{"formula": "Li2ZnSi", "sg": "P63/mmc", "xc": "isotropic Eliashberg theory in r2SCAN", "isotropic Eliashberg T_c (r2SCAN) [K]": 0.0}
{"formula": "La3Al", "sg": "Pm-3m", "xc": "isotropic Eliashberg theory in r2SCAN", "isotropic Eliashberg T_c (r2SCAN) [K]": 16.0, "experimental value": "superconducting temperature = 6.06 K (roughly, by heat capacity, on a single crystal)"}
{"formula": "Nb3B4", "sg": "Immm", "xc": "isotropic Eliashberg theory in r2SCAN", "isotropic Eliashberg T_c (r2SCAN) [K]": 0.2}
{"formula": "ThIrSi", "sg": "P63/mmc", "xc": "isotropic Eliashberg theory in r2SCAN", "isotropic Eliashberg T_c (r2SCAN) [K]": 13.2, "experimental value": "ThIrSi (tetragonal, I41md): superconducting temperature = 6.5 K"}
{"formula": "BiPdSe", "sg": "P213", "xc": "isotropic Eliashberg theory in r2SCAN", "isotropic Eliashberg T_c (r2SCAN) [K]": 0.2, "experimental value": "superconducting temperature = 1 K"}
{"formula": "HfPdAs", "sg": "P-62m", "xc": "isotropic Eliashberg theory in r2SCAN", "isotropic Eliashberg T_c (r2SCAN) [K]": 4.5}
{"formula": "ZrBeB", "sg": "Pmma", "xc": "isotropic Eliashberg theory in r2SCAN", "isotropic Eliashberg T_c (r2SCAN) [K]": 0.0}
{"formula": "AuCu3-type ThSn3", "sg": "Pm-3m", "xc": "isotropic Eliashberg theory in r2SCAN", "isotropic Eliashberg T_c (r2SCAN) [K]": 2.9, "experimental value": "superconducting temperature = 3.33 K (L1_2)"}